First-principles data

Crystal	Symmetry	System	Functional	Remark	Result	measured
InAl$_3$AsSb$_3$	R3m	-	SevenNet-l3i5 (machine-learned potential)	-	arithmetic mean of the Voigt and Reuss shear moduli 17.01 GPa; Young's modulus E in the Hill approximation 45.53 GPa; elastic stiffness coefficient c$_{11}$ 70.19 GPa; elastic stiffness coefficient c$_{12}$ 34.73 GPa; elastic stiffness coefficient c$_{13}$ 33.25 GPa; elastic stiffness coefficient c$_{33}$ 80.97 GPa	-
ferroelectric orthorhombic HfO$_2$	-	[100] axis strained uniaxially by +1%	DFT (PBEsol)	-	mean atomic volume 11 Å³/atom	unstrained HfO2 (P21/c): volume 11.53 Å³/atom (diffraction)
RuCoSi$_2$Sb$_2$	R3m	biaxially strained by -0.5% in the (0001) plane	DFT (PBEsol)	-	mean atomic volume 17 Å³/atom	-
tetragonal SrBi$_2$Ta$_2$O$_9$	-	4 GPa	DFT (PBEsol)	-	calculated direct band gap 2.454 eV	SrBi2Ta2O9 (Cmc21) at ambient pressure: band gap 3.94 eV (photoconductivity)
BN	P$\bar{6}$m2	4 GPa	rVV10	-	volumetric strain -7.649 %	-
InAlO$_3$	-	two-dimensional crystal	PET-OMat-S (machine-learned potential)	-	lowest optical phonon frequency at Γ (imaginary shown as negative) 29.74 cm-1	-
HfPbO$_4$	P$\bar{4}$m2	-	GW (G0W0@PBE)	-	calculated energy gap 0.6 eV	-
GeSi$_2$C$_3$	P3m1	-	vdW-DF-C09	doubtful: it includes the strain energy of another functional's geometry	formation energy from the elements 0.0 eV per atom	-